Calculations on BaAgNiAl5 (C2/m) ([010] axis strained by +1.5%, remaining dimensions unchanged) with optPBE-vdW yield a density of states N(E) averaged over approximately EF ± 0.4 eV of 0.330 states/eV per atom.

With r2SCAN, we obtain for VO2 (P2_1/c) a density of states N(E) averaged over approximately EF ± 0.4 eV of 0.325 states/eV per atom, a spin polarisation of the electronic states near the Fermi level of 99.98 % and a largest on-site spin moment of 1.097 μ_B.

With HLE17, we obtain for GeH2 (Pnma) a density of states N(E) averaged over approximately EF ± 0.4 eV of 0.024 states/eV per atom.

With r2SCAN, we obtain for Pt5Cu2Al7 (Cmmm) a density of states N(E) averaged over approximately EF ± 0.4 eV of 0.227 states/eV per atom.

Calculations on HfMo2SnS8 (P2/m) (at 4 GPa) with r2SCAN+rVV10 yield a density of states N(E) averaged over approximately EF ± 0.4 eV of 0.282 states/eV per atom.

With LDA, we obtain for Sn4SbAs2 (P1) a density of states N(E) averaged over approximately EF ± 0.4 eV of 0.372 states/eV per atom.

With MS2, we obtain for MoCo3NiSi7 (Pmm2) a density of states N(E) averaged over approximately EF ± 0.4 eV of 0.273 states/eV per atom.

Calculations on Ti5CrMn6 (Immm) ([010] axis strained by +3%, remaining dimensions unchanged) with PBEsol yield a density of states N(E) averaged over approximately EF ± 0.4 eV of 0.984 states/eV per atom, a strain-induced change in total energy of 12.52 meV/atom and an axial stress under uniaxial loading (tensile positive) of 10.57 GPa.

With r2SCAN, we obtain for V12GeAs3 (Fm-3) a density of states N(E) averaged over approximately EF ± 0.4 eV of 0.868 states/eV per atom.

Calculations on WMnFeGa (P4222) (at 5 GPa) with r2SCAN-L yield a density of states N(E) averaged over approximately EF ± 0.4 eV of 0.489 states/eV per atom.

With rMS-RPBEl, we obtain for NbPt4Se8Te2 (P3m1) (biaxially strained by +2.4% in the (0001) plane) a density of states N(E) averaged over approximately EF ± 0.4 eV of 0.355 states/eV per atom.

With r2SCAN, we obtain for Au6Sn2Bi3Sb (Amm2) (+0.8% uniaxial strain along [001]) a density of states N(E) averaged over approximately EF ± 0.4 eV of 0.408 states/eV per atom, a strain-induced change in total energy of 0.449 meV/atom and an axial stress under uniaxial loading (tensile positive) of 0.845 GPa.

With r2SCAN+SOC, we obtain for Sc4Hf2TlIn (P4/mmm) (-0.75% biaxial strain in the (001) plane) a density of states N(E) averaged over approximately EF ± 0.4 eV of 0.955 states/eV per atom.

Calculations on CaCoCu4O6 (Pmm2) with r2SCAN (remark: doubtful) yield a density of states N(E) averaged over approximately EF ± 0.4 eV of 0.300 states/eV per atom, a spin polarisation of the electronic states near the Fermi level of -8.71 % and a largest on-site spin moment of 2.650 μ_B.

Calculations on NiVO4 (Imma) (biaxially strained by -1.2% in the (001) plane) with GAM yield a density of states N(E) averaged over approximately EF ± 0.4 eV of 0.434 states/eV per atom, a spin polarisation of the electronic states near the Fermi level of -14.85 % and a largest on-site spin moment of 0.733 μ_B.

With r2SCAN, we obtain for bcc Fe (parallel spin configuration) a density of states N(E) averaged over approximately EF ± 0.4 eV of 0.767 states/eV per atom, a spin polarisation of the electronic states near the Fermi level of -65.59 % and a largest on-site spin moment of 2.704 μ_B. Experimentally, Fe (α, Im-3m) has an ordered moment of 2.175 μB (for Fe, 300 K, spin moment).

With r2SCAN, we obtain for AlB2-type MnB2 a density of states N(E) averaged over approximately EF ± 0.4 eV of 0.144 states/eV per atom and a largest on-site spin moment of 2.993 μ_B. Measurements on MnB2 (P6/mmm) find an ordered moment of 2.6 μB (for Mn, by neutron diffraction).

Calculations on AgCrTeF2 (P4/mmm) (parallel spin configuration) with r2SCAN-L yield a density of states N(E) averaged over approximately EF ± 0.4 eV of 0.231 states/eV per atom, a spin polarisation of the electronic states near the Fermi level of 59.14 % and a largest on-site spin moment of 3.240 μ_B.

With PBEsol, we obtain for Ti3GaN2 (P6_3/mmc) (pressurized to 10 GPa) a density of states N(E) averaged over approximately EF ± 0.4 eV of 0.453 states/eV per atom.

Calculations on MoGa2 (P6_222) (biaxially strained by +1.5% in the (0001) plane) with mBEEF yield a density of states N(E) averaged over approximately EF ± 0.4 eV of 0.404 states/eV per atom.

Calculations on Mo3Co4Ni5 (P4/mmm) (in the Fe3Co4Ni5 lattice) with LDA yield a density of states N(E) averaged over approximately EF ± 0.4 eV of 1.188 states/eV per atom.

Calculations on MnCo5Tl6 (Cmmm) (biaxially strained by -1% in the (001) plane) with HSE06 yield a density of states N(E) averaged over approximately EF ± 0.4 eV of 0.364 states/eV per atom, a spin polarisation of the electronic states near the Fermi level of -9.50 %, a largest on-site spin moment of 4.618 μ_B, a strain-induced change in total energy of 1.074 meV/atom and a mean in-plane stress (negative in compression) of 0.132 GPa.

With r2SCAN+rVV10, we obtain for Ti4SnSe6Te4 (P3m1) (in the Hf4SnSe6Te4 lattice) a density of states N(E) averaged over approximately EF ± 0.4 eV of 0.497 states/eV per atom.

Calculations on Ti3VC3 (Cmcm) with HISS yield a density of states N(E) averaged over approximately EF ± 0.4 eV of 0.281 states/eV per atom.